Calculated properties

With G0W0+BSE, we obtain for ordered Sr0.5Ca0.5F2 [Cmmm, no. 65] a binding energy E_bind of the lowest momentum-direct exciton of 1.715 eV, a lowest bright exciton energy of 8.781 eV and a refractive index at 589 nm including excitonic effects of 1.452.
With DFT-HSE06, we obtain for ordered ZnS0.75Te0.25 [R3m, no. 160] (-1.5% uniaxial strain parallel to [0001]) a calculated Eg (direct) of 1.261 eV, a total energy per atom referenced to zero strain of 1.687 meV atom⁻¹ and an applied uniaxial stress (σ > 0 for tension) of -1.616 GPa.
Calculations on CaAuAgSiGe [C2221] with DFT-HSE06 yield a calculated band gap of 0.00 eV.
Calculations on InGaSb2 [P-4m2] with DFT-HSE06 yield a calculated band gap of 0.35 eV. As measured, Ga0.5In0.5Sb (alloy, F-43m) has a band gap of 0.34 eV.
Calculations on Ag2O3 [Fdd2, no. 43] with WC yield a volume per atom of 12.3 Å³/atom. In experiments on it, the volume is 12.36 Å³/atom (diffraction).
With DFT-r2SCAN, we obtain for ordered Rb0.75Na0.25I [Cmmm, no. 65] a volume per atom of 46.4 Å³/atom.
With DFT-r2SCAN, we obtain for La3N2Se [C2/m, no. 12] a unit-cell edge length a of 6.683 Å, a b of 3.855 Å, a lattice parameter c of 10.01 Å, a density ρ of 6.742 g/cm^3, an average nearest-neighbor distance of 2.686 Å and an average distance from Se to its 6 nearest neighbors of 3.069 Å.
With r2SCAN+rVV10, we obtain for HfSnPtSe3S3 [P1, no. 1] an average distance from Se to its 3 nearest neighbors of 2.637 Å.